zirconium phosphide ZrP₂ (No. 191) | optB88-vdW | DOS near E_F (about ±0.2 eV) 0.682 states/eV per atom
lead selenide PbSe, ultrathin sheet, in the SnSe lattice | PBEsol | EA 3.15 eV
Ge₂N₂O (No. 36), biaxially strained by +3% in the (001) plane | PBE | atomic volume 15.1 A^3/atom; vs expt.: unstrained Ge2N2O (Cmc21): volume 13.68 Å³/atom (diffraction)
α-B (No. 166), +0.75% uniaxial deformation along [1-100] | CHGNet 0.3.0 (machine-learned potential) (remark: without LO-TO splitting) | highest optical phonon frequency at Γ 1012 cm-1
cubic CsPbBr₃ (No. 221) | LDA | atomic volume 38.2 A^3/atom; vs expt.: volume 40.45 Å³/atom (diffraction)
magnetite (Fe₃O₄) (No. 227), at p = 2 GPa | r2SCAN | DOS near E_F (about ±0.4 eV) 0.417 states/eV per atom | degree of spin polarisation around E_F -81.43 % | highest spin moment of any atom 3.772 μB; vs expt.: Fe3O4 (Fd-3m) at ambient pressure: ordered moment 3.82 μB (for Fe, A site, polarized neutron diffraction)
mercury aluminum oxide HgAlO₂ (No. 166), at p = 4 GPa | PBE | DOS near E_F (about ±0.2 eV) 0.349 states/eV per atom | mean Fermi velocity ⟨v_F⟩ 3.755 10⁵ m/s
RePdAgIn (F-43m), on the lattice of MnPdAgIn | PBE | density of states at the Fermi energy 0.495 states/eV per atom | mean Fermi velocity ⟨v_F⟩ 4.958 10⁵ m/s | degree of spin polarisation around E_F 16.74 % | highest spin moment of any atom 1.860 μB